* Sc$_5$Si$_2$Te in Fmmm, Se dopant on a Te site (SeTe), substitution level 1/4: r2SCAN+SOC DOS within ~0.4 eV of E$_F$ 1.149 states/eV per atom
* YAu3 in Pmmn: LDA (VWN) DOS within ~0.4 eV of E$_F$ 0.364 states/eV per atom
* WMoCuAl5 in P4/mmm, Mn substituting for W, 1 in 4: r²SCAN DOS within ~0.4 eV of E$_F$ 0.168 states/eV per atom, near-E$_F$ spin polarization -3.00 %, net magnetic moment of the simulation cell (spin only) 1.465 μ_B, largest atomic spin magnetic moment 2.508 μ_B
* hexagonal Ta$_2$N in P$\bar{3}$1m: LDA DOS within ~0.4 eV of E$_F$ 0.385 states/eV per atom
* Hf2Zr3N5 in I4/mmm, (110) surface, 9.1 Å film: HSE06 calculated energy gap 0.00 eV
* CrCu$_8$ (001) surface in I4/mmm, t$_{film}$ = 5.4 Å: r²SCAN near-E$_F$ spin polarization 4.17 %, largest atomic spin magnetic moment 3.933 μ_B
* Pt$_5$Ag in P4/mmm: EAM (force field) average volume per atom 15.2 A^3/atom
* PtPdNi2 in R3m, (11-20) surface, 8.0 Å film: PBEsol calculated energy gap 0.00 eV
* Sr2NiCuAs2 in P-6m2, neutral Cu-on-As antisite (next to 3 Cu), 24-atom cell: r²SCAN (remark: doubtful) DOS within ~0.4 eV of E$_F$ 0.347 states/eV per atom
* Y$_2$C, thin (11$\bar{2}$0)-oriented layer, about 7 Å thick, with scandium in place of the outermost yttrium: PBEsol mean NN distance 2.193 Å, thickness between the outermost atoms 4.906 Å, distance from a substituted site to the nearest host atom in the film 2.145 Å
* Mn2Zn5, (001) film, about 10 Å thick ({11-23} on the underlying hexagonal axes), with Cr for the outermost Mn: HSE06 vacuum work function 3.82 eV
* TiNi$_2$Al in P6$_3$/mmc: mBEEF DOS within ~0.4 eV of E$_F$ 0.654 states/eV per atom
* SrZrPdTe$_3$ (010) surface in P2$_1$/m, t$_{film}$ = 4.1 Å: BEEF-vdW CBM depth below vacuum 4.18 eV
* rubidium lithium fluoride (RbLi2F3) in Immm, (100) surface, 3.8 Å thick: SevenNet-l3i5 (machine-learned potential) surface energy per unit area 0.36 J m-2
* LiBa$_2$AgP$_2$ (11$\bar{2}$0) surface in P$\bar{6}$m2, t$_{film}$ = 6.7 Å: rev-vdW-DF2 ionization energy 3.03 eV
* IrSi in P21/c, (010) surface, 15.9 Å film: HISS (remark: doubtful: it includes the strain energy of another functional's geometry) surface energy per unit area 2.54 J m-2
* GaAl4As3Sb2 in I-4m2: HSE06 a 4.157 Å, unit cell dimension c 29.39 Å
* KO (110) surface in Cmce, t$_{film}$ = 4.8 Å: PBEsol CBM depth below vacuum 0.88 eV
* Sc$_4$GaTe$_2$Se in P2/m: MS-PBEl DOS within ~0.4 eV of E$_F$ 0.391 states/eV per atom
* CaZnSn in Pnma, (001) surface, 15.9 Å film: MACE-MPA-0 (machine-learned potential) surface energy per unit area 0.80 J m-2
* Ta$_3$Sn in Pm$\bar{3}$n: LDA DOS within ~0.4 eV of E$_F$ 1.034 states/eV per atom
* wolframite-type MgMoO$_4$, Si dopant on an O site (SiO) (next to 1 Mg and 2 Mo), substitution level 1/16: mTASK (remark: doubtful) calculated widest DOS gap near the Fermi level E$_F$ 0.993 eV; vs experiment: MgMoO4 (C2/m): optical gap 4.97 eV (the energy at which the edge's Urbach tails converge, from 100 to 500 K, by optical absorption, on a single crystal)
* SnGe3S6SeTe in R3m: HSE06 (remark: doubtful: the k-points may have missed a band edge, or a crossing of bands) calculated energy gap 0.29 eV
* Mn2FeC6N6 in P-31m, neutral Mn vacancy, 30-atom cell: r²SCAN net magnetic moment of the simulation cell (spin only) 3.003 μ_B, largest atomic spin magnetic moment 4.432 μ_B